First-principles data

compound; symmetry; case; functional; remark; result; measured
delta-yttrium dihydride; Fm-3m; -; DFT-PBEsol; -; "mass density 4.414 g/cm^3; avg. distance from Y to its 8 NNs 2.231 angstrom"; density 4.29 g/cm³ (fcc)
Co4Ag5Cu3; P3m1; -; PET-OMat-S (machine-learned potential); -; "C44 25.64 GPa; Poisson's ratio ν_H in the Hill approximation 0.369"; -
In6GaAs3Sb4; P1; Te substituting for As (next to 1 Ga and 3 In), 1 in 6; PET-OMat-S (machine-learned potential); -; energy of substitution -0.19 eV; -
(100)-oriented W2CoPt surface; I4/mmm; 5.6 Å thick layer; HSE03+SOC; doubtful; mean density of states in a window of roughly ±0.2 eV centred on E_F 0.680 states/eV per atom; -
Ge7C; Imm2; C_Ge^0 defect (site 2 of 7), in the carbon-rich limit, using a cell of 32 atoms; DFT (r2SCAN); -; formation enthalpy 2.54 eV; -
Cd3Zn2Se2Te3; R3m; (11-20) surface, 8.7 Å film; DFT-PBEsol; -; ionization potential 5.40 eV; -
(010)-oriented ordered Sn0.25Ge0.75 surface; Imm2; H-capped slab of thickness 13.7 Å; DFT (LDA); -; "mean density of states in a window of roughly ±0.2 eV centred on E_F 0.023 states/eV per atom; surface energy referenced to the bulk and molecular H2 0.172 J/m^2"; -
(100)-oriented rutile-type ruthenium dioxide surface; -; 8.9 Å thick layer; DFT-PBEsol; -; electron work function 5.64 eV; RuO2 (tetragonal, P42/mnm): work function 5.2 eV
Sc2InN3; Pmmn; (001) surface, 9.6 Å film; hybrid DFT (HSE06); doubtful: it includes the strain energy of another functional's geometry; surface formation energy 1.95 J/m^2; -
Ti5RhCo4; P4/mmm; -; SevenNet-l3i5 (machine-learned potential); -; ΔE_f -0.52 eV/atom; -
(10-10)-oriented Y3PBi2 surface; P-3m1; 14.6 Å thick layer; AM05; -; electron work function 2.96 eV; -
Y3Au2Ga; P4/mmm; -; DFT (r2SCAN); -; V/N 23.0 Å³/atom; -
(001)-oriented Pd2Ag5 surface; C2/c; 7.3 Å thick layer; hybrid DFT (HSE06); doubtful; mean density of states in a window of roughly ±0.2 eV centred on E_F 0.217 states/eV per atom; -
(11-20)-oriented ordered InP0.6As0.4 surface; R-3m; 7.8 Å thick layer; hybrid DFT (HSE06); -; theoretical energy gap 0.00 eV; InP0.6As0.4 (alloy, F-43m): band gap 0.93 eV (film, 4 K, photoluminescence)
(10-11)-oriented Ta7V6 surface; R-3m; 12.9 Å thick layer; DFT-PBEsol; -; electron work function 4.13 eV; -
SrCa2O3; P-3m1; (10-10) surface, 12.0 Å film; sX-LDA; -; CBM depth below vacuum 2.44 eV; -
Hf3Zr3B3N2; Cm; -; DFT-PBEsol; -; ΔE_f -1.05 eV/atom; -
HgSnBi2; R-3m; (11-20) surface, 6.6 Å film; r2SCAN+rVV10; doubtful; electron work function 4.02 eV; -
CsKCdSn; Amm2; Va_Cs^0 defect, supercell of 32 atoms; HSE12; -; "theoretical largest E_g near the Fermi energy 0.239 eV; largest local spin magnetic moment μ_spin 0.209 μB"; -
digallium pentatelluride; C2/m; -; DFT (LDA); -; theoretical energy gap 0.27 eV; Ga2Te5 (I4/m): smallest direct gap 1.36 eV (film, optical absorption corrected for scattering)
alpha-silicon nitride; -; Cd_Si defect (site 2 of 2), on 1 of 12 sublattice sites; rVV10; doubtful: it includes the strain energy of another functional's geometry; energy of substitution 7.97 eV; -
CaVO2; C2/m; Ti_V defect, on 1 of 8 sublattice sites; HISS; doubtful; total magnetic moment per cell 1 μB; -
RhNi4; I4/m; (110) surface, 11.9 Å film; hybrid DFT (HSE06); doubtful: the cells may be in different spin or electronic states, so their differences needn't come from the stated change; magnetic moment 0.93 μB/atom; -
FeAsSe; P21/c; (010) surface, 5.8 Å film; SevenNet-l3i5 (machine-learned potential); -; surface formation energy 0.89 J/m^2; -